Simulation summary

DFT-PBEsol predicts that Rh4Fe (I4/m) (remark: not the ground state) has a volume per atom of 13.2 Å³ per atom.
SevenNet-l3i5 (machine-learned potential) gives Li2SiS3 (No. 9) a volume per atom of 19.9 Å³ per atom.
PET-OMat-S (machine-learned potential) gives Nb3Cu2Al (No. 123) a volume per atom of 15.7 Å³ per atom.
rVV10 predicts that HfZr4S3Se7 (No. 156) has a volume per atom of 25.1 Å³ per atom.
DFT (LDA) gives CoAl3 (No. 63) a volume per atom of 13.1 Å³ per atom.
In experiments on NaNbS2 (P63/mmc), the volume is 17.81 Å³/atom (diffraction). DFT-PBEsol predicts that NaNbS2 (No. 187) has a volume per atom of 17.6 Å³ per atom.
DFT (LDA) predicts that MgCd2HgTe4 (P-42m) (at 2 GPa) has a volume per atom of 32.2 Å³ per atom.
PBEsol+D3 predicts that Na2SrSiO4 (I-42m) has a volume per atom of 12.8 Å³ per atom.